First-principles data

Q: What does HSE06 give for ordered Mg0.2Hg0.8Se0.2Te0.8 (#44) (P = 4 GPa)?
A: The theoretical smallest direct gap is 0.558 eV.

Q: What does HSE06 give for Zn2GaPN4 (I-4) (+3% biaxial strain in the (001) plane)?
A: The theoretical smallest direct gap is 4.202 eV, the strain energy per atom is 14.29 meV atom⁻¹ and the half-trace of the in-plane stress tensor (compression negative) is 6.948 GPa.

Q: What does PBEsol give for ZnTiO3 (#2) (biaxial ε∥ = -1%, (001) plane)?
A: The theoretical smallest direct gap is 3.272 eV.
In the lab, unstrained ZnTiO3 (R-3) shows a band gap of 3.1 eV.

Q: What does DD-RSH-CAM+SOC give for ordered Ba0.75Ca0.25Se (#65) (in the Ba3CaTe4 lattice)?
A: The theoretical smallest direct gap is 3.481 eV.

Task: estimate the PBEsol result for Sc2In3AlN6 (#65).
Answer: theoretical smallest direct gap 1.127 eV

Q: What does LDA give for ordered In0.25Ga0.75P0.75As0.25 (#38) (-0.5% [001] uniaxial strain)?
A: The theoretical smallest direct gap is 0.738 eV.

Task: estimate the r²SCAN result for CsRb2InBr3Cl (#6) (biaxial ε∥ = -0.8%, (001) plane).
Answer: theoretical smallest direct gap 3.694 eV

Q: What does GW (G₀W₀@r2SCAN) give for NaLiCdO2 (#12) (biaxial ε∥ = +2.25%, (001) plane)?
A: The theoretical smallest direct gap is 2.567 eV.

Task: estimate the HSE06 result for BaAgAuF6 (#5) (remark: doubtful: this method may have relaxed the cell to another structure than the given one).
Answer: theoretical smallest direct gap 2.732 eV

Task: estimate the HSEsol result for LiSr2AgO4 (#123) (-3% [001] uniaxial strain).
Answer: theoretical smallest direct gap 2.431 eV, strain energy per atom 6.658 meV atom⁻¹ and uniaxial stress (tension positive) -5.380 GPa

Task: estimate the HSE06 result for Cu2CaSiSe4 (I-42m).
Answer: theoretical smallest direct gap 2.453 eV

Q: What does HSE06 give for Cd6SSeTe4 (#156)?
A: The theoretical smallest direct gap is 1.076 eV.

Q: What does HSE06 give for ZrHf2S2Se4 (#12)?
A: The theoretical smallest direct gap is 1.408 eV and the harmonic mean of the directional hole effective masses is 0.290 m₀.

Task: estimate the M08-SO result for K2Li2ThO4 (#12) (biaxial ε∥ = -1.5%, (001) plane).
Answer: theoretical smallest direct gap 6.891 eV

Task: estimate the DSH+SOC result for Ga5AlN6 (#156).
Answer: theoretical smallest direct gap 3.787 eV

Task: estimate the TM result for ordered Mg0.2Zn0.4Hg0.4Te (#44).
Answer: theoretical smallest direct gap 0.663 eV

Q: What does LDA give for ordered Si0.5Ge0.5 (#156)?
A: The theoretical smallest direct gap is 0.646 eV.

Task: estimate the HSE06 result for Ag3SbO4 (#218) (remark: doubtful).
Answer: theoretical smallest direct gap 0.825 eV

Q: What does HSE06 give for Cd2HgSeTe2 (#8)?
A: The theoretical smallest direct gap is 0.838 eV.

Q: What does r2SCANh give for Ga7P3As3Sb (#160) (+1.2% [0001] uniaxial strain)?
A: The theoretical smallest direct gap is 0.630 eV, the strain energy per atom is 1.521 meV atom⁻¹ and the uniaxial stress (tension positive) is 1.808 GPa.

Task: estimate the HISS result for HfSnS3Se (#6).
Answer: theoretical smallest direct gap 1.962 eV

Task: estimate the LDA (VWN) result for VRhGe (F-43m).
Answer: theoretical smallest direct gap 0.808 eV

Q: What does B1WC give for Al2PBi (#122)?
A: The theoretical smallest direct gap is 1.575 eV.

Task: estimate the HSE12s result for wolframite-type InVO4 (#13) (biaxial ε∥ = -0.75%, (100) plane).
Answer: theoretical smallest direct gap 3.382 eV

Task: estimate the HSE06 result for InAl3Sb4 (Amm2).
Answer: theoretical smallest direct gap 1.458 eV

Q: What does HSE06 give for Cd5MgS4Te2 (#156)?
A: The theoretical smallest direct gap is 0.784 eV.

Task: estimate the HSE06 result for Al4C2SSe (I-4) (+3.6% shear strain between [100] and [001]).
Answer: theoretical smallest direct gap 2.208 eV

Task: estimate the LDA result for ordered Mg0.25Cd0.5Hg0.25Te (#111) (P = 2 GPa).
Answer: theoretical smallest direct gap 0.863 eV

Q: What does N12 give for Li2HgSiS3Se (#8)?
A: The theoretical smallest direct gap is 1.893 eV.

Q: What does QSGW give for CClN (#59)?
A: The theoretical smallest direct gap is 10.32 eV.

Q: What does DD-r2SCANH give for β-TaNO (#14) (biaxially strained by +2% in the (001) plane, cell otherwise fixed)?
A: The theoretical smallest direct gap is 3.401 eV.
In experiments on unstrained TaNO (P21/c), the smallest direct gap is 2.67 eV (powder, optical).

Q: What does r2SCAN+D4 give for NaCuC2 (#123)?
A: The theoretical smallest direct gap is 1.104 eV.